DFT results

* ordered Hf0.25Zr0.75O2 (P-4m2): GGA-PBEsol (remark: doubtful: it includes the strain energy of another functional's geometry) formation enthalpy -3.56 eV per atom
* Li6SnWS8 (P-42m), keeping the Li6GeWS8 lattice: HSE (remark: doubtful: the step to a band edge, which was taken from another method's bands, may not hold here) calculated minimum direct energy gap 0.808 eV
* ordered CoGe0.125Si0.875 (Pm): PET-OMat-S (machine-learned potential) GH 82.73 GPa, VRH-averaged elastic modulus E 214.6 GPa
* antiperovskite Mn3GaC, magnetic moments reversed on every other (111) plane: BLYP magnetic moment 0.00 μB/atom; vs experimental value: Mn3GaC (cubic perovskite, Pm-3m): saturation moment per atom 0.852 μB (ferromagnetic cubic phase)
* Ag5F3I2 (Immm): PBE+D3(BJ) lattice constant a 3.985 Å, b 5.411 Å, c-axis lattice parameter 17.93 Å, ρ_calc 7.303 g cm⁻³, nearest-neighbor distance averaged over all atoms 2.520 Å, shortest F nearest-neighbour distance 2.348 Å
* rutile MgF2 (P42/mnm): PET-MAD-S 1.6+D3(BJ) (machine-learned potential) volume 10.7 Å^3/atom; vs experimental value: volume 10.88 Å³/atom (diffraction)
* GeSn2N4 (I-42d), at 4 GPa: r²SCAN+rVV10 (remark: without LO-TO splitting) highest optical phonon frequency at Γ 788 cm^-1
* CuAu2TeS3I (Cm): GGA-PBE average electron effective mass 0.56 mₑ
* Gd6Pt13Ge4 (Im-3m): PBE+U lattice constant a 9.609 Å
* ordered CdS0.25Se0.25Te0.5 (Pm), under 4 GPa pressure: LDA volume 27.7 Å^3/atom
* Sb3S4 (P63/m): SevenNet-l3i5 (machine-learned potential) (remark: without LO-TO splitting) highest optical phonon frequency at Γ 265 cm^-1
* ZnCuIn4O8 (F-43m): PBE+D3(BJ) average DOS within approximately ±0.4 eV of the Fermi level 0.257 states/eV per atom, spin polarization around the Fermi energy -74.53 %, largest local spin magnetic moment μ_spin 0.588 Bohr magnetons